Computed values

We ran AM05 on an Ag-on-Ru substitution in RuCoCuAl (space group F4̄3m, #216) (1 out of 8) (remark: doubtful: it includes the strain energy of another functional's geometry) and found that its ΔE_sub is 0.07 eV.
When Fr₂ZnTe₂ (space group C2/c, #15) is calculated with HISS, the calculated maximum gap around the Fermi energy is 2.768 eV and the calculated gap between the highest occupied and lowest unoccupied levels is 2.768 eV.
We ran HSE06 on a Pb-on-In substitution (site 1 of 3) in In₅GaSb₆ (space group Pmm2, #25) (1 out of 20) (remark: doubtful: it includes the strain energy of another functional's geometry) and found that its ΔE_sub is 1.15 eV.
We ran SG4 on BaZnBiSb (space group I4/mmm, #139) and found that its density of states within about 0.2 eV of the Fermi energy is 0.192 states/eV per atom.
When Fe (space group R-3m) is calculated with SevenNet-0 (machine-learned potential), the atomic volume is 10.4 Å³ per atom. Experiment gives Fe (Im-3m) a volume of 11.73 Å³/atom (diffraction).
We ran optB88-vdW on Cd6S5O (space group R3) and found that its CBM effective mass is 0.09 m_e.
When a neutral vacant S site (4-fold site) in manganese thiochromite (space group P1̄, #2) (28-atom supercell) is calculated with PBEsol, the average nearest-neighbor outward relaxation at the defect site is 0.131 angstrom and the largest atomic shift in the host crystal is 0.191 angstrom.
When La₂Rh₃AuSb₄ (space group C222, #21) is calculated with HSE06, the density of states within about 0.4 eV of the Fermi energy is 0.333 states/eV per atom.
We ran PBEsol on a Co-on-Os substitution in PuOsB₄ (space group Cmmm, #65) (1 out of 4) (remark: not the ground state) and found that its unit-cell parameter a is 7.297 angstrom, its length of lattice vector b is 9.352 angstrom, its c-axis length is 3.454 angstrom, its average distance from the impurity site to the 10 nearest atoms is 2.278 angstrom and its change in average atomic volume is -1.807 %.
We ran HSE06 on a (010)-oriented surface of Co₄PdNi (space group Amm2, #38) (7.6 Å thick film) and found that its calculated band gap is 0.00 eV.
When a Bi-on-S substitution in Ga₂S₂Te (space group I4₁md, #109) (1 out of 16) is calculated with HSE06, the calculated maximum gap around the Fermi energy is 1.549 eV, the calculated gap between the highest occupied and lowest unoccupied levels is 0.659 eV, the net spin magnetisation per cell is 1 Bohr magnetons and the maximum local spin moment is 0.158 Bohr magnetons.
We ran PBEsol on AuSn₅P₄ (space group I4/mmm, #139) and found that its formation enthalpy is -0.09 eV atom⁻¹.
When a neutral N vacancy (site 3 of 7) in Sc4GaAl2N7 (space group Cm) (28-atom cell) is calculated with HSE06, the calculated maximum gap around the Fermi energy is 0.556 eV and the calculated gap between the highest occupied and lowest unoccupied levels is 0.000 eV.
We ran r2SCAN on EuAl₂Ge₂ (space group P3̄m1, #164) and found that its density of states within about 0.4 eV of the Fermi energy is 1.254 states/eV per atom, its spin polarisation of the electronic states near the Fermi level is 92.19 % and its maximum local spin moment is 6.472 Bohr magnetons.
When Sn substituting for Ge in ZrPtGe (space group P63mc) (1 in 12) is calculated with SCAN+rVV10, the density of states within about 0.4 eV of the Fermi energy is 0.246 states/eV per atom.
We ran WC on a (001)-oriented surface of rocksalt plutonium antimonide (6.2 Å thick film) (remark: doubtful: it includes the strain energy of another functional's geometry) and found that its surface energy is 0.70 J m-2.
We ran r²SCAN+rVV10 on SnB2O3F2 (space group P31m) and found that its B_0 is 75 GPa.
When Ca₅Bi₂O₂ (space group P4/mmm, #123) is calculated with MS0, the CBM effective mass is 0.19 m_e.
When CoAgAl2 (space group Cmme) is calculated with EAM (force field) (remark: doubtful: it relaxed to a cell whose proportions differ from the given one's by over 8%), the B_0 is 128 GPa.
We ran HSE06 on neutral N at an interstitial site in Sr₈PtBi₅ (space group I4̄, #82) (28-atom supercell, referenced to the pure elements) (remark: doubtful: it includes the strain energy of another functional's geometry) and found that its ΔE_f is 0.14 eV.
We ran PBEsol on a (100)-oriented surface of Mn₂Ge (space group I4/mmm, #139) (8.8 Å thick film) and found that its work function is 4.35 eV.
We ran BEEF-vdW on Pt substituting for Ir in Ru4Ir (space group R-3m) (1 in 7) and found that its density of states within about 0.4 eV of the Fermi energy is 1.043 states/eV per atom.
We ran PBEsol+D3(BJ) on NiAs-type aluminum monophosphide and found that its density of states within about 0.4 eV of the Fermi energy is 0.185 states/eV per atom.
We ran r²SCAN+SOC on a Bi-on-As substitution (next to 6 Zr) in ordered Hf₀.₂₅Zr₀.₇₅Sb₀.₅As₀.₅ (space group P3m1, #156) (1 out of 8) and found that its density of states within about 0.4 eV of the Fermi energy is 0.335 states/eV per atom.